Computed values

[hybrid DFT (HSE06)] Li13AlSi2Te4 (P-4m2): calculated E_g^dir = 0.97 eV, calculated fundamental gap including spin–orbit effects = 0.86 eV
[hybrid DFT (HSE06)] Ra₂CeOsO₆ (R3̄m, no. 166): calculated E_g^dir = 1.24 eV
[hybrid DFT (HSE06)] Cs₃Li₂CuTe₃ (Cmme, no. 67): calculated E_g^dir = 2.40 eV, calculated fundamental gap including spin–orbit effects = 2.11 eV
[hybrid DFT (HSE06)] rhenium ditelluride (P1̄, no. 2): calculated E_g^dir = 1.26 eV, calculated fundamental gap including spin–orbit effects = 0.82 eV
[hybrid DFT (HSE06)] MoTe2 (P-62c): calculated E_g^dir = 1.49 eV [experiment: MoTe2 (P63/mmc): smallest direct gap = 1.06 eV (roughly, as the A exciton's energy, at an unstated temperature, by spectroscopic ellipsometry, on exfoliated multilayer flakes)]
[hybrid DFT (HSE06)] lead pyrovanadate (C2/m, no. 12): calculated E_g^dir = 3.46 eV
[r2SCAN+U+rVV10] ThTaMoO₆ (Pna2₁, no. 33): calculated E_g^dir = 3.03 eV, calculated fundamental gap including spin–orbit effects = 2.89 eV
[hybrid DFT (HSE06)] lacunar spinel AlV₄S₈ (R3m, no. 160): calculated E_g^dir = 1.15 eV